[HSE06] AuLiZr [I4mm, no. 107], in the unit cell of ZrAuCu: computed band gap = 0.0 eV
[PET-OMat-S (machine-learned potential)] AgNbNi4 [F-43m, no. 216]: formation enthalpy = -0.1 eV atom⁻¹
[SOGGA] TiPtNi2 [P4/mmm]: average volume per atom = 12 Å^3/atom
[r²SCAN] Al3CaZn [I4mm, no. 107]: average volume per atom = 20 Å^3/atom
[MS-PBEl] AgInSeTe [I212121, no. 24]: formation enthalpy = -0.3 eV atom⁻¹
[PET-OMat-S (machine-learned potential)] TiNi2Si2 [I4/mmm] (remark: without LO-TO splitting): highest Γ-point phonon frequency = 544 1/cm
[HSE12] Si3Sn [P-4m2, no. 115]: computed band gap = 1.0 eV
[PET-OMAD-S (machine-learned potential)] AlSc2Zn [P4/mmm, no. 123], (110) in-plane biaxial strain of +3%: average volume per atom = 19 Å^3/atom
[MACE-MPA-0 (machine-learned potential)] BaCu4Sb2 [Cmmm, no. 65]: lowest optical-branch frequency at the BZ center (negative for an imaginary mode) = -28.33 1/cm
[PET-OMat-S (machine-learned potential)] LuPd2Au [C2/m]: average volume per atom = 17 Å^3/atom
[r2SCAN+SOC] Ir3V [P63/mmc, no. 194]: average volume per atom = 14 Å^3/atom; vs experimental value: Ir3V (Pm-3m): volume = 13.83 Å³/atom (diffraction)
[PBEsol] Mg2Ni3As [R-3m]: C33 = 275.7 GPa, C44 = 60.22 GPa, ν_VRH = 0.276, speed of sound (longitudinal, polycrystalline) = 6.014 km s⁻¹, transverse wave speed c_T in a polycrystalline solid = 3.344 km s⁻¹, elastic Debye temperature θ_D = 467.5 K
[r2SCAN+rVV10] AlB2-type B2Sc: DOS within ~0.4 eV of E_F = 0.272 states/eV per atom
[r2SCAN+D3(BJ)] SbN2F5 [Immm]: lowest optical-branch frequency at the BZ center (negative for an imaginary mode) = 51.02 1/cm
[r²SCAN] Cl6LiMo [R-3, no. 148]: formation enthalpy = -1.3 eV atom⁻¹
[PBEsol] Cd2PbS3 [Imm2, no. 44], ε = +4.5% along [001], all other strain components zero (remark: without LO-TO splitting): highest Γ-point phonon frequency = 267 1/cm
[SevenNet-0 (machine-learned potential)] CaLaZn [Cm, no. 8] (remark: doubtful: it relaxed to a cell whose proportions differ from the given one's by over 8%): average volume per atom = 30 Å^3/atom
[SevenNet-0 (machine-learned potential)] Al3As5Ga2 [Cm, no. 8], under uniaxial strain of -0.8% in the [100] direction: average volume per atom = 24 Å^3/atom
[HSEsol] IrLaNSi [P4/nmm, no. 129]: computed band gap = 0.0 eV
[PBEsol] LuNbO4 [Pban, no. 50] (remark: doubtful): effective mass of electrons = 2.98 m_e
[PBEsol] Hg3SeTe2 [P-4m2, no. 115]: average volume per atom = 33 Å^3/atom
[PET-OMat-S (machine-learned potential)] Cu2Ga2MgS5 [Cm, no. 8]: average volume per atom = 20 Å^3/atom
[PET-OMat-S (machine-learned potential)] CuMo3 [Pm-3n, no. 223]: lowest optical-branch frequency at the BZ center (negative for an imaginary mode) = -27.97 1/cm
[PBEsol] Fe2NiV [R-3m, no. 166], in the unit cell of MnFe2Ni: DOS within ~0.2 eV of E_F = 1.212 states/eV per atom, average electron speed at the Fermi level = 2.720 10⁵ m/s, near-E_F spin polarization = -26.76 %, largest atomic spin magnetic moment = 1.281 μB